Simulation summary

Ge<sub>2</sub>ZrTiO<sub>6</sub> in No. 160, +2.4% uniaxial strain along [0001], other dimensions held
functional: PBE
theoretical smallest valence-to-conduction band gap at the same k-point: 2.522 eV

ordered GeS<sub>0.25</sub>Se<sub>0.75</sub> in No. 6
functional: LDA
theoretical smallest valence-to-conduction band gap at the same k-point: 0.700 eV

BiSc<sub>3</sub>O<sub>6</sub> in No. 146, +0.5% uniaxial strain along [0001]
functional: PBEsol
theoretical smallest valence-to-conduction band gap at the same k-point: 3.041 eV

SnSiO4 in Cmmm
functional: HSE06@PBE
theoretical smallest valence-to-conduction band gap at the same k-point: 3.692 eV

rh-In<sub>2</sub>O<sub>3</sub>
functional: HSE06@PBE
theoretical smallest valence-to-conduction band gap at the same k-point: 2.458 eV
lab value: In2O3 (cubic, Ia-3): band gap 2.8 eV (direct)

Cd<sub>2</sub>Hg<sub>2</sub>S<sub>3</sub>Se in No. 156
functional: HSE06
theoretical smallest valence-to-conduction band gap at the same k-point: 0.644 eV

Zn<sub>5</sub>Mg<sub>3</sub>S<sub>4</sub>Se<sub>4</sub> in No. 6
functional: HSE06@PBE
theoretical smallest valence-to-conduction band gap at the same k-point: 2.930 eV

ordered Mg<sub>0.4</sub>Zn<sub>0.6</sub>O in No. 160, -3% uniaxial strain along [0001]
functional: mBJ
theoretical smallest valence-to-conduction band gap at the same k-point: 3.122 eV
lab value: Mg0.4Zn0.6O (alloy, wurtzite, P63mc): optical gap 4.35 eV (film, 298 K, approximate, excitonic absorption edge, barrier layers, optical transmittance)

GaAgSr<sub>2</sub>O<sub>4</sub> in No. 123, +3% shear strain between [110] and [001]
functional: PBE
theoretical smallest valence-to-conduction band gap at the same k-point: 1.682 eV

BC<sub>2</sub>N in No. 25, +4.5% uniaxial strain along [010]
functional: HSE06@PBE
theoretical smallest valence-to-conduction band gap at the same k-point: 2.486 eV

InCuPCl in No. 24, +2% biaxial strain in the (001) plane
functional: PBEsol
theoretical smallest valence-to-conduction band gap at the same k-point: 0.494 eV

ZnHgPb<sub>6</sub>Se<sub>8</sub> in No. 10, +1.2% biaxial strain in the (001) plane
functional: PBE
theoretical smallest valence-to-conduction band gap at the same k-point: 0.864 eV

thenardite (Na<sub>2</sub>SO<sub>4</sub>) in No. 70
functional: PBE0@PBE
theoretical smallest valence-to-conduction band gap at the same k-point: 7.598 eV

SnCdO2 in P4mm
functional: PBE0@PBE
theoretical smallest valence-to-conduction band gap at the same k-point: 1.991 eV

ordered AlP<sub>0.5</sub>As<sub>0.5</sub> in No. 31
functional: PBE
theoretical smallest valence-to-conduction band gap at the same k-point: 1.668 eV

HfTe<sub>2</sub>, 2D sheet
functional: HSEsol
remark: doubtful: the gap is so narrow that the bands may be crossed or inverted
theoretical smallest valence-to-conduction band gap at the same k-point: 1.062 eV

InBa<sub>2</sub>SbSe<sub>5</sub> in No. 36, +2.25% uniaxial strain along [001], other dimensions held
functional: PBE0@PBE
theoretical smallest valence-to-conduction band gap at the same k-point: 2.656 eV

Pb<sub>2</sub>Cs<sub>2</sub>Cl<sub>3</sub>Br<sub>3</sub> in No. 25
functional: HSE06@PBE
theoretical smallest valence-to-conduction band gap at the same k-point: 2.396 eV
lab value: CsPbBr1.5Cl1.5 (alloy, Pnma): band gap 2.72 eV

brannerite-type ZnV2O6 in C2/m, at 8 GPa
functional: PBEsol
theoretical smallest valence-to-conduction band gap at the same k-point: 2.085 eV
lab value: ZnV2O6 (C2/m) at ambient pressure: smallest direct gap 2.6 eV (powder, diffuse reflectance)

SnSi4C5 in P3m1
functional: HSE06@PBE
theoretical smallest valence-to-conduction band gap at the same k-point: 3.402 eV

MgCl2 in Pnnm
functional: HSE06
theoretical smallest valence-to-conduction band gap at the same k-point: 5.942 eV
lab value: MgCl2 (R-3m): band gap 9.2 eV

ordered Hf<sub>0.25</sub>Zr<sub>0.75</sub>O<sub>2</sub> in No. 21
functional: LDA+U
theoretical smallest valence-to-conduction band gap at the same k-point: 3.996 eV

Ba2PbSn3O9 in P4/mmm
functional: mBJ
theoretical smallest valence-to-conduction band gap at the same k-point: 2.943 eV

ordered AlP<sub>0.75</sub>Sb<sub>0.25</sub> in No. 160, +1% uniaxial strain along [0001]
functional: PBE
remark: doubtful: the gap is so narrow that the bands may be crossed or inverted
theoretical smallest valence-to-conduction band gap at the same k-point: 0.606 eV

ordered Ga<sub>0.2</sub>Al<sub>0.8</sub>Sb in No. 8
functional: HSE06@PBE
theoretical smallest valence-to-conduction band gap at the same k-point: 1.779 eV
lab value: Ga0.2Al0.8Sb (alloy, F-43m): band gap 1.49 eV (300 K, cast ingot, p-type 8.6e17 to 2.8e18 cm-3, optical)

α-cristobalite SiO<sub>2</sub>, -0.75% biaxial strain in the (001) plane
functional: HSE03
theoretical smallest valence-to-conduction band gap at the same k-point: 7.143 eV
lab value: unstrained SiO2 (P42/mnm): optical gap 8.75 eV (single crystal, 290 K, optical absorption threshold)

Y<sub>3</sub>Si<sub>6</sub>N<sub>11</sub> in No. 100
functional: GFN1-xTB (tight binding)
theoretical smallest valence-to-conduction band gap at the same k-point: 0.562 eV

Ti<sub>2</sub>SrCaO<sub>6</sub> in No. 25, -1.5% biaxial strain in the (001) plane
functional: r2SCANh
theoretical smallest valence-to-conduction band gap at the same k-point: 4.012 eV

ordered CdS<sub>0.5</sub>Se<sub>0.5</sub> in No. 31
functional: HSE06@PBE
theoretical smallest valence-to-conduction band gap at the same k-point: 1.445 eV

Zr<sub>2</sub>PbBaO<sub>6</sub> in No. 25
functional: HSE06@PBE
theoretical smallest valence-to-conduction band gap at the same k-point: 5.093 eV

ordered Ge<sub>0.5</sub>Si<sub>0.5</sub>C in No. 115, -2.25% biaxial strain in the (001) plane, other dimensions held
functional: PBE+D3
theoretical smallest valence-to-conduction band gap at the same k-point: 1.990 eV

rutile SnO<sub>2</sub>, +2% biaxial strain in the (110) plane
functional: HSEsol
theoretical smallest valence-to-conduction band gap at the same k-point: 2.332 eV
lab value: SnO2 (P42/mnm): band gap 3.6 eV (n-type)